Calculations on rock-salt SmS (4f electrons in the valence) with PBE yield a lattice constant a of 5.812 Å. Measurements on SmS (Fm-3m) find a = 5.97 Å (rocksalt, semiconducting phase). Calculations on corundum-type Rh₂O₃ with RPBE yield a lattice constant a of 5.214 Å and a lattice constant c of 14.162 Å. Measurements on it find a = 5.11, c = 13.82 Å (corundum type). With MS2, we obtain for Sr₂SnS₃F₂ (space group No. 62) a lattice constant a of 5.938 Å, a lattice constant b of 19.008 Å and a lattice constant c of 5.935 Å. When Sr2SnS3F2 (Pnma) is measured, a = 5.936, b = 18.842, c = 5.949 Å (diffraction, on the paper's own axes). Calculations on HgIn2Te4 (space group I-42m) with PBE yield a lattice constant a of 6.320 Å and a lattice constant c of 12.949 Å. Experiment gives HgIn2Te4 (I-42m) a = 6.186, c = 12.37 Å (defect stannite). With r2SCAN+D4, we obtain for Nd2Ti2O7 (space group P21) a lattice constant a of 7.660 Å, a lattice constant b of 5.476 Å, a lattice constant c of 13.061 Å and a cell angle β of 98.51 degrees. Experimentally, Nd2Ti2O7 (P21) has a = 7.675, b = 5.466, c = 13.005 Å (monoclinic layered perovskite, ceramic, X-ray diffraction, on the paper's own axes). Calculations on defect chalcopyrite CdGa₂S₄ (space group No. 82) with HSE06 yield a lattice constant a of 5.611 Å and a lattice constant c of 10.282 Å. Measurements on CdGa2S4 (I-4) find a = 5.577, c = 10.08 Å (thiogallate). Calculations on NaCl-type TbN with rVV10 yield a lattice constant a of 4.977 Å. When it is measured, a = 4.933 Å (NaCl type). With PBE0, we obtain for Pb₃Bi₂S₆ (space group No. 63) (remark: it relaxed far from the starting structure) a lattice constant a of 4.103 Å, a lattice constant b of 13.520 Å and a lattice constant c of 20.777 Å. Experiment gives it a = 4.09, b = 13.58, c = 20.51 Å (diffraction, on the paper's own axes). With r2SCAN+D3, we obtain for hexagonal perovskite Ba₅Nb₄O₁₅ a lattice constant a of 5.793 Å and a lattice constant c of 11.768 Å. Experimentally, it has a = 5.79, c = 11.794 Å (powder XRD). With vdW-DF-cx, we obtain for monoclinic KClO₃ a lattice constant a of 4.704 Å, a lattice constant b of 5.609 Å, a lattice constant c of 7.010 Å and a cell angle β of 108.77 degrees. As measured, it has a = 4.657, b = 5.591, c = 7.099 Å (single crystal, single-crystal X-ray diffraction, on the paper's own axes). With HSE06+D3, we obtain for dysprosium gallium garnet (Dy₃Ga₅O₁₂) a lattice constant a of 12.180 Å. Experiment gives it a = 12.306 Å (300 K, diffraction). With optB88-vdW, we obtain for Na₃AlF₆ (space group No. 14) a lattice constant a of 5.397 Å, a lattice constant b of 5.624 Å, a lattice constant c of 9.434 Å and a cell angle β of 124.56 degrees. Experimentally, it has a = 5.392, b = 5.601, c = 7.756 Å (monoclinic alpha phase, powder, 5 K, P21/n setting, neutron diffraction, on the paper's own axes). With revPBE+D3, we obtain for Zr₅Sn₃ (space group No. 193) a lattice constant a of 8.411 Å and a lattice constant c of 5.691 Å. Measurements on it find a = 8.461 Å (Mn5Si3 type). With LAK, we obtain for hexagonal HoMnO₃ (space group No. 185) a lattice constant a of 6.150 Å and a lattice constant c of 11.508 Å. In the lab, it shows a = 6.136, c = 11.42 Å (hexagonal). With LAK, we obtain for cubic NaClO₃ a lattice constant a of 6.459 Å. Experimentally, it has a = 6.583 Å (cubic). Calculations on alpha-Ti₃SiC₂ with LAK yield a lattice constant a of 3.083 Å and a lattice constant c of 17.756 Å. In the lab, Ti3SiC2 (P63/mmc) shows a = 3.06, c = 17.67 Å (MAX phase).